Y3AgO6 (#10) | rMS-RPBEl | ΔEf: -2.57 eV per atom
V2CuRuNi2Ga2 (C222) | SG4 | cell volume per atom: 12.4 A^3/atom
Mn2Co3In (#65) | r²SCAN | ΔEf: -0.02 eV per atom
CaLa2Ru (#166) | r²SCAN (remark: without LO-TO splitting) | highest Γ-point phonon frequency: 134 cm⁻¹
LaRhTe (#216), on the lattice of ScRhTe | r²SCAN | mean nearest-neighbour distance: 2.718 Å | mean bond length between the La site and its 4 nearest neighbours: 2.718 Å
NiCuTe (F-43m), at 10 GPa | r²SCAN | lowest optical-branch frequency at the BZ center (negative for an imaginary mode): 146.4 cm⁻¹
monoclinic Ga2O3, +2% uniaxial strain along [010] | WC | energy relative to the unstrained structure: 3.341 meV per atom | uniaxial stress (tension positive): 4.836 GPa
YZn2AlGa (#22) | BLYP | calculated VBM–CBM gap: 0.00 eV
Y3RhGa3Si2 (#189) | r²SCAN | unit-cell parameter a: 6.869 Å | cell length c: 4.201 Å | density: 6.142 g cm⁻³ | mean nearest-neighbour distance: 2.723 Å
FeCo2AlC (#123) | r²SCAN | unit-cell parameter a: 3.759 Å | cell length c: 3.725 Å | density: 6.710 g cm⁻³ | mean nearest-neighbour distance: 2.026 Å | shortest bond length from Co to its first coordination sphere: 1.880 Å | first-shell Co bond distance (max.): 1.880 Å
MnCu4In (#216) | PET-OMat-S (machine-learned potential) | ΔEf: 0.05 eV per atom
Sr2Bi2S5 (C2/m) | PBEsol | aggregate shear-wave velocity VS: 1.927 km s⁻¹ | Debye temperature from elastic constants: 212.9 K
Fe2CoGe (#123), -1% biaxial strain in the (100) plane | HSE06 | calculated VBM–CBM gap: 0.00 eV
W3VC4 (#187) | r²SCAN | cell volume per atom: 10.1 A^3/atom
W2IrRh5 (#38) | r²SCAN | density of states within about 0.4 eV of the Fermi energy: 0.669 states/eV per atom | max. Γ phonon freq. (computed cell): 247.2 cm⁻¹ | mixing energy relative to WIr3 and WRh3 in the P63/mmc structure: -6.515 meV per atom
Cd7Se6Te (#160) | MACE-MPA-0 (machine-learned potential) (remark: without LO-TO splitting) | highest Γ-point phonon frequency: 181 cm⁻¹
VWNbRu (#216), on the lattice of VWMoRu | HSE06 (remark: doubtful) | mean magnitude of the group velocity on the Fermi surface: 3.377 10⁵ m/s
LaAu (#63) | r²SCAN | electron-phonon mass enhancement parameter λ: 0.356 | conduction-electron mean free path at 300 K: 7.451 nm
NaAgAlF6 (#5) | SevenNet-l3i5 (machine-learned potential) (remark: doubtful) | Hill shear modulus: 14.44 GPa | isotropic Young's modulus in the Voigt–Reuss–Hill (VRH) scheme: 38.32 GPa | Poisson's ratio (Voigt–Reuss–Hill average): 0.327 | isotropic aggregate VP: 3.950 km s⁻¹ | aggregate shear-wave velocity VS: 2.003 km s⁻¹ | Debye temperature from elastic constants: 277.8 K
cinnabar CdTe | Stillinger-Weber (force field) | cell volume per atom: 32.5 A^3/atom [lab value: CdTe (F-43m): volume = 34.01 Å³/atom (diffraction)]
AgCu2AsO4 (#31) | r²SCAN | B0: 91 GPa
Ag2SnPbBr6 (#8), +2% biaxial strain in the (001) plane, other dimensions held | r²SCAN | lowest optical-branch frequency at the BZ center (negative for an imaginary mode): 15.92 cm⁻¹ | ⟨ε∞⟩: 3.833 | direction-averaged n(0): 1.958
ScSbGa2O6 (#27) | PBEsol | calculated VBM–CBM gap: 2.23 eV
SiSe2 (#72) | PBEsol | cell volume per atom: 28.9 A^3/atom